Computed values

[DFT-PBEsol] Al2PBi [R3m, #160]: atomic volume = 25.7 Å³/atom
[rVV10] W2Te3S, free-standing 2D crystal, +1.5% biaxial strain in its plane: calculated smallest valence-to-conduction band gap at the same k-point = 1.141 eV
[SevenNet-l3i5 (machine-learned potential)] Ru4GeSi3 [R3]: elastic constant C44 = 47.98 GPa, Voigt-Reuss-Hill Poisson ratio ν_VRH = 0.328, isotropic aggregate VP = 4.922 km s⁻¹, polycrystalline shear wave velocity = 2.488 km s⁻¹, Debye temperature (elastic) = 347.0 K
[DFT-PBE] In3GaAs2Sb2 [P-4m2, #115], -0.75% biaxial strain in the (001) plane: unit cell dimension a = 4.431 Å, c-axis lattice parameter = 12.70 Å, density = 5.377 g/cm3, mean NN distance = 2.692 Å, shortest As–neighbor distance in the first coordination shell = 2.691 Å, longest As bond length in the first coordination shell = 2.692 Å
[SevenNet-l3i5 (machine-learned potential)] ScInGa2O6 (scandium indium gallium oxide) [R3, #146], +0.8% biaxial strain in the (0001) plane: energy difference ΔE with respect to the unstrained lattice = 1.560 meV atom⁻¹, half-trace of the in-plane stress tensor (compression negative) = 2.743 GPa
[MACE-MPA-0 (machine-learned potential)] RuNi3Si8 [P4/mmm]: atomic volume = 13.9 Å³/atom
[r2SCAN+rVV10] GeSiC2 [P-4m2, #115]: atomic volume = 11.1 Å³/atom
[CHGNet 0.3.0 (machine-learned potential)] MgZn5Se6 (magnesium zinc selenide) [P3m1, #156], +1.6% biaxial strain in the (10-10) plane: energy difference ΔE with respect to the unstrained lattice = 2.221 meV atom⁻¹, half-trace of the in-plane stress tensor (compression negative) = 0.998 GPa
[DFT-PBE] CoVC2 (cobalt vanadium carbide) [Pnma, #62]: magnetic moment per atom = 0.00 μB/atom
[DFT-r2SCAN] ThSbSe [P4/nmm]: atomic volume = 26.9 Å³/atom
[PET-OMAD-S (machine-learned potential)] Zn2SSe [R3m, #160]: elastic constant C44 = 26.24 GPa, Voigt-Reuss-Hill Poisson ratio ν_VRH = 0.307, isotropic aggregate VP = 4.763 km s⁻¹, polycrystalline shear wave velocity = 2.515 km s⁻¹, Debye temperature (elastic) = 304.6 K
[DFT-PBE] hcp Fe [P63/mmc] (remark: doubtful): atomic volume = 10.2 Å³/atom [experiment: Fe (Im-3m): volume 11.73 Å³/atom (diffraction)]
[DFT-r2SCAN] Ta2RuFe intermetallic [P4/mmm, #123]: magnetic moment per atom = 0.38 μB/atom
[DFT-PBE] rock-salt scandium monosulfide [Fm-3m, #225] (remark: without LO-TO splitting): highest Γ-point phonon frequency = 304 1/cm
[rev-vdW-DF2] 2H-WSe2 [P63/mmc]: me* = 0.51 m₀
[DFT-r2SCAN] NaFeSn2O6 [C2/c], +0.8% biaxial strain in the (001) plane (remark: not the ground state): atomic volume = 13.9 Å³/atom
[Stillinger-Weber (force field)] Cd4Zn2S3Se3 [P3m1], +0.75% biaxial strain in the (0001) plane: energy difference ΔE with respect to the unstrained lattice = 1.157 meV atom⁻¹, half-trace of the in-plane stress tensor (compression negative) = 1.012 GPa
[r2SCAN+rVV10] CaSn2ZnSe4 (calcium tin zinc selenide) [P4mm, #99], at 2 GPa: DOS near EF (about ±0.2 eV) = 0.194 states/eV per atom
[AM05] Co3Ni4Cu3 [P3m1], -3% biaxial strain in the (0001) plane: DOS near EF (about ±0.2 eV) = 0.909 states/eV per atom, spin polarization near the Fermi level = -55.86 %, largest atomic spin magnetic moment = 1.610 Bohr magnetons
[DFT (LDA)] Cd2ZnSeTe2 [Imm2, #44]: me* = 0.06 m₀
[SevenNet-l3i5 (machine-learned potential)] Sn3Ge2SiN8 [Pm]: ΔEf = 0.04 eV per atom
[MACE-MPA-0 (machine-learned potential)] PbSc2ZrO6 (lead scandium zirconium oxide) [R32, #155]: ΔEf = -2.93 eV per atom
[DFT-PBEsol] Cs3LuI3Br3 [R3m, #160], at 1 GPa: atomic volume = 45.2 Å³/atom
[DFT-PBE] cubic perovskite thallium cadmium chloride: min. optical phonon freq. at Γ (imag. as negative) = -36.98 1/cm
[SCAN] Ga4P2AsSb [Cm] (remark: doubtful: the gap is so narrow that the bands may be crossed or inverted): calculated smallest valence-to-conduction band gap at the same k-point = 0.111 eV
[DFT-PBEsol] In2GaAlSe6 (indium gallium aluminum selenide) [R3, #146]: atomic volume = 23.1 Å³/atom
[DFT-PBEsol] MnTi2SnO6 (manganese titanium tin oxide) [R3, #146]: unit cell dimension a = 5.237 Å, c-axis lattice parameter = 14.65 Å, density = 5.231 g/cm3, mean NN distance = 1.960 Å, shortest Sn–neighbor distance in the first coordination shell = 2.359 Å, longest Sn bond length in the first coordination shell = 2.494 Å
[DFT-PBEsol] MoReSe4, sheet: mean NN distance = 2.504 Å, thickness t measured between outermost atomic centres = 3.586 Å, unit cell dimension a = 3.192 Å, cell parameter along the b axis = 5.680 Å, Se-site bond length averaged over the 3 nearest neighbours = 2.525 Å
[MACE-MPA-0 (machine-learned potential)] CuInGaO4 (copper indium gallium oxide) [Imma, #74]: ΔEf = -1.43 eV per atom
[DFT-PBE] V9Co2As4 (vanadium cobalt arsenide) [P4/mbm, #127]: calculated band gap on the k-point mesh, which may exceed the true gap (0 if below 0.1 eV) = 0.00 eV
[DFT-r2SCAN] bismuth nickelate [R3c, #161], no spin (remark: doubtful: it includes the strain energy of another functional's geometry): total energy minus that of the run with ferromagnetic starting moments = 294.7 meV per Ni atom
[DFT-PBEsol] Pb2TiSnO6 (lead titanium tin oxide) [I4mm, #107], -2% uniaxial strain along [100]: atomic volume = 12.8 Å³/atom